First-principles data

hexagonal Hf₂GeN in P6₃/mmc
functional: DFT-r2SCAN
magnetic moment per atom: 0.00 μB per atom

tetragonal Ba₃In₂O₆ in I4/mmm
functional: r²SCANh
cell volume per atom: 17.3 Å3/atom
lab value: volume = 17.33 Å³/atom (diffraction)

(101̄1) trigonal Fe₂Zn surface in P3̄m1
functional: DFT-r2SCAN
WF: 3.93 eV

monoclinic CuCd₂GaS₄ in Cm
functional: Boltzmann equation in r²SCAN
relative coherence contribution to the lattice thermal conductivity at 300 K (r2SCAN): 4.93 %
κ_L anisotropy (max/min) at 300 K from the r²SCAN phonon BTE: 1.61
minimum principal component of κ_ph(300 K) from the BTE at the r²SCAN level: 1.89 W/m-K
mean fractional phonon linewidth ⟨Γ/ω⟩ at T = 300 K from r²SCAN: 4.3 %
average lattice thermal conductivity at 300 K from the Boltzmann transport equation with r2SCAN: 2.47 W/m-K